First-principles data

1. CdZn2Ti3 (space group Cmmm, no. 65): GGA-PBEsol a-axis lattice constant 4.002 Å, lattice constant b 11.95 Å, c 3.984 Å, mass per unit volume 6.739 g/cm^3, mean nearest-neighbour distance 2.775 Å, average distance between Cd and its 12 nearest neighbours 2.843 Å
2. ordered Sn0.2Ge0.8 (space group Imma, no. 74), -1.2% biaxial strain parallel to (100): r²SCAN a-axis lattice constant 4.169 Å, lattice constant b 4.095 Å, c 29.00 Å, mass per unit volume 5.490 g/cm^3, mean nearest-neighbour distance 2.497 Å, minimum distance from Sn to its nearest neighbors 2.594 Å
3. Ag2Au4YLa5 (space group I4mm, no. 107): r²SCAN a-axis lattice constant 5.314 Å, c 22.54 Å, mass per unit volume 9.327 g/cm^3, mean nearest-neighbour distance 3.197 Å
4. majindeite (Mo3Mg2O8): r²SCAN (remark: doubtful: the cells may differ in a second way, such as a distortion that only some of them made, so their differences needn't come from the stated change) a-axis lattice constant 5.752 Å, c 10.34 Å, mass per unit volume 5.207 g/cm^3, mean nearest-neighbour distance 1.970 Å [measured: a = 5.763, c = 9.877 Å (293 K, diffraction)]
5. SnMo3S7Te (space group P3m1, no. 156), ε_[1-100] = -0.5%, uniaxial: r2SCAN+D3(BJ) a-axis lattice constant 3.306 Å, c 24.98 Å, mass per unit volume 5.310 g/cm^3, mean nearest-neighbour distance 2.472 Å, minimum distance from Te to its nearest neighbors 2.700 Å, d_max from Te to its first coordination shell 2.704 Å
6. NbVWSi6 (space group Fmm2): r²SCAN a-axis lattice constant 4.541 Å, lattice constant b 7.917 Å, c 13.59 Å, mass per unit volume 6.746 g/cm^3, mean nearest-neighbour distance 2.591 Å
7. Ga5InB2Sb8 (space group R3m, no. 160), ε_[11-20] = -2%, uniaxial: r²SCAN a-axis lattice constant 4.221 Å, c 83.76 Å, mass per unit volume 5.700 g/cm^3, mean nearest-neighbour distance 2.517 Å, minimum distance from Ga to its nearest neighbors 2.596 Å, d_max from Ga to its first coordination shell 2.645 Å
8. Bi2OS2 (space group P4/nmm, no. 129): HSE06+D3 a-axis lattice constant 3.927 Å, c 13.97 Å, mass per unit volume 7.678 g/cm^3, mean nearest-neighbour distance 2.488 Å, minimum distance from O to its nearest neighbors 2.327 Å, d_max from O to its first coordination shell 2.327 Å [measured: a = 3.961, c = 13.808 Å (powder XRD)]
9. ordered Ba2Zn0.5Cd0.5 (space group Cmmm, no. 65), -3% biaxial strain parallel to (001): r²SCAN a-axis lattice constant 5.795 Å, lattice constant b 14.93 Å, c 6.068 Å, mass per unit volume 4.600 g/cm^3, mean nearest-neighbour distance 3.477 Å, minimum distance from Ba to its nearest neighbors 3.471 Å
10. Zn2HgMg2Se5 (space group I-4m2, no. 119), 1.5 GPa: r²SCAN a-axis lattice constant 4.108 Å, c 29.36 Å, mass per unit volume 5.194 g/cm^3, mean nearest-neighbour distance 2.498 Å, minimum distance from Hg to its nearest neighbors 2.639 Å, d_max from Hg to its first coordination shell 2.639 Å
11. PtRu2 (space group R32, no. 155): r²SCAN a-axis lattice constant 4.731 Å, c 13.07 Å, mass per unit volume 15.62 g/cm^3, mean nearest-neighbour distance 2.686 Å
12. Mn2NiPt9 (space group P-3m1): GGA-PBEsol a-axis lattice constant 5.453 Å, c 6.686 Å, mass per unit volume 18.56 g/cm^3, mean nearest-neighbour distance 2.717 Å, minimum distance from Ni to its nearest neighbors 2.721 Å, d_max from Ni to its first coordination shell 2.726 Å
13. Pt2Ge2TeS (space group P21, no. 4): r²SCAN a-axis lattice constant 6.112 Å, lattice constant b 6.127 Å, c 6.121 Å, mass per unit volume 10.07 g/cm^3, mean nearest-neighbour distance 2.467 Å, interaxial angle β in the conventional cell 91.49 degrees
14. cubic perovskite HgCsF3, -3.6% biaxial strain parallel to (111): r²SCAN a-axis lattice constant 4.565 Å, mass per unit volume 6.848 g/cm^3, mean nearest-neighbour distance 2.453 Å, minimum distance from Cs to its nearest neighbors 3.134 Å, d_max from Cs to its first coordination shell 3.320 Å, out-of-plane strain normal to (111) 4.880 % [measured: unstrained HgCsF3 (Pm-3m): a = 4.57 Å]
15. Ti2HfGeO8 (space group P2/m, no. 10): HSE a-axis lattice constant 4.579 Å, lattice constant b 3.005 Å, c 9.209 Å, mass per unit volume 6.222 g/cm^3, mean nearest-neighbour distance 1.936 Å, interaxial angle β in the conventional cell 90.26 degrees
16. BiTl2Ag3O6 (space group C2/m, no. 12): HSE a-axis lattice constant 6.074 Å, lattice constant b 10.51 Å, c 6.669 Å, mass per unit volume 8.488 g/cm^3, mean nearest-neighbour distance 2.133 Å, interaxial angle β in the conventional cell 107.6 degrees
17. InBPAs (space group Pmm2, no. 25): r²SCAN a-axis lattice constant 3.627 Å, lattice constant b 3.705 Å, c 5.669 Å, mass per unit volume 5.046 g/cm^3, mean nearest-neighbour distance 2.215 Å
18. MnCd2I5Cl (space group Cm, no. 8): r2SCAN+rVV10 a-axis lattice constant 7.132 Å, lattice constant b 12.49 Å, c 6.820 Å, mass per unit volume 5.194 g/cm^3, mean nearest-neighbour distance 2.793 Å, interaxial angle β in the conventional cell 90.56 degrees
19. Ga2AlSb3 (space group C2221): r²SCAN a-axis lattice constant 6.148 Å, lattice constant b 18.45 Å, c 6.149 Å, mass per unit volume 5.065 g/cm^3, mean nearest-neighbour distance 2.659 Å
20. SnAlNaTeSe3 (space group P1, no. 1), 2 GPa: r²SCAN a-axis lattice constant 6.435 Å, lattice constant b 6.476 Å, c 6.715 Å, mass per unit volume 4.372 g/cm^3, mean nearest-neighbour distance 2.499 Å, minimum distance from Sn to its nearest neighbors 2.529 Å
21. Y2SH4 (space group R-3m, no. 166): r²SCAN a-axis lattice constant 3.718 Å, c 20.88 Å, mass per unit volume 4.263 g/cm^3, mean nearest-neighbour distance 2.273 Å
22. Y6BiO12 (space group R-3), -0.8% uniaxial strain along [0001]: r²SCAN a-axis lattice constant 9.931 Å, c 9.267 Å, mass per unit volume 5.881 g/cm^3, mean nearest-neighbour distance 2.176 Å, minimum distance from Bi to its nearest neighbors 2.103 Å, d_max from Bi to its first coordination shell 2.103 Å
23. MnScGe (space group P-62m, no. 189): r²SCAN a-axis lattice constant 6.844 Å, c 3.881 Å, mass per unit volume 5.460 g/cm^3, mean nearest-neighbour distance 2.665 Å, average distance between Sc and its 15 nearest neighbours 3.137 Å [measured: a = 6.677 Å]
24. ordered Mg0.5Zn0.5O (space group I41/amd, no. 141), -2.25% biaxial strain parallel to (001): r²SCAN a-axis lattice constant 4.133 Å, c 8.717 Å, mass per unit volume 5.429 g/cm^3, mean nearest-neighbour distance 2.067 Å, minimum distance from O to its nearest neighbors 2.067 Å, d_max from O to its first coordination shell 2.238 Å